{"formula": "B1 LaS", "case": "-2.4% biaxial (001) strain at constant perpendicular cell length", "xc": "r²SCAN", "lowest optical phonon at the zone centre (negative if imaginary) [cm⁻¹]": 258.9, "resistivity from phonons at 300 K (in the basal plane) [μΩ cm]": 14.42, "resistivity from phonons at 300 K (along c) [μΩ cm]": 17.20, "electron-phonon coupling constant λ": 0.411, "electrons' mean free path at 300 K [nm]": 7.591, "experiment": "unstrained LaS (Fm-3m): resistivity 25 μΩ cm (295 K); unstrained LaS (NaCl type, Fm-3m): resistivity 30 μΩ cm"}